## CuAu-type NiPt
r2SCAN results
net magnetization: 0.65 Bohr magnetons per atom
expt.: Ni0.5Pt0.5 (alloy, Fm-3m): saturation moment per atom = 0.22 μB (average moment per atom)